At the mBJ level, InAl2As3 (Imm2) (-3.6% (001) biaxial strain) shows a calculated Eg of 1.7 eV.

According to r2SCAN, ordered AgMg0.5Hg0.5F3 (R-3) has a calculated Eg of 1.5 eV.

At the HSE06 level, Na3AlP2 (Ibam) shows a calculated Eg of 2.2 eV.

According to r²SCAN0, rock-salt GaN (uniaxial [001] strain of +2%, laterally clamped) has a calculated Eg of 2.7 eV. As measured, unstrained GaN (2H, P63mc) has a band gap of 3.4 eV.

According to DD-RSH-CAM, ordered Mg0.25Zn0.75Se0.75Te0.25 (P3m1) has a calculated Eg of 2.1 eV.

According to r2SCAN, Ta3W2Mo (P3m1) has a calculated Eg of 0.0 eV.

At the HSE06 level, YCa2SbO6 (R3) shows a calculated Eg of 5.6 eV.

According to SCAN, PtIrNi2Si2 (P3m1) has a calculated Eg of 0.0 eV.

At the mBJ level, B2NP (P3m1) (+3% biaxial strain in the (11-20) plane) shows a calculated Eg of 1.2 eV.

According to MS0, Co4Ni (Immm) has a calculated Eg of 0.0 eV.

At the HSEsol level, LiSr2AgAs2 (P-6m2) shows a calculated Eg of 0.9 eV.

At the GW (G0W0 from HSE06) level, chalcopyrite CuInS2 (+1% (001) biaxial strain) shows a calculated Eg of 1.0 eV. In the lab, unstrained CuInS2 (I-42d) shows a band gap of 1.5 eV (optical absorption and thermoreflectance).